{"formula": "BiSbOS2", "sg": "P4/nmm", "xc": "rVV10", "theoretical minimum direct band gap [eV]": 0.313}
{"formula": "wurtzite BeS", "case": "-1% biaxial strain parallel to (0001)", "xc": "DD-RSH-CAM", "theoretical minimum direct band gap [eV]": 6.855}
{"formula": "Pb2Ge2S3Se", "sg": "#166", "case": "at the lattice parameters of Pb2Sn2S3Se", "xc": "AK13", "theoretical minimum direct band gap [eV]": 1.341}
{"formula": "AlBP2", "sg": "#156", "xc": "SCAN0", "theoretical minimum direct band gap [eV]": 3.041}
{"formula": "CsSeO4", "sg": "#2", "xc": "HISS", "theoretical minimum direct band gap [eV]": 7.170, "Voigt–Reuss–Hill shear modulus [GPa]": 5.72, "Hill-averaged Young's modulus [GPa]": 14.65, "Hill-averaged Poisson ratio": 0.280, "longitudinal sound velocity vl (polycrystalline) [km/s]": 2.288, "vt (polycrystal) [km/s]": 1.265}
{"formula": "GaAl2N3", "sg": "P4/nmm", "case": "+2.4% biaxial strain in the (110) plane", "xc": "DD-RSH-CAM", "theoretical minimum direct band gap [eV]": 4.149, "expt.": "GaAl2N3 (alloy, P63mc): band gap = 4.87 eV (film, optical transmittance and reflectance)"}
{"formula": "SnPbSe2", "sg": "#186", "xc": "DD-r²SCANH", "theoretical minimum direct band gap [eV]": 1.785}
{"formula": "wurtzite BeSe", "case": "under biaxial strain of +3% in the (11-20) plane, other dimensions fixed", "xc": "LDA", "theoretical minimum direct band gap [eV]": 3.361, "expt.": "unstrained BeSe (zincblende, F-43m): smallest direct gap = 5.5 eV (direct gap at zone centre)"}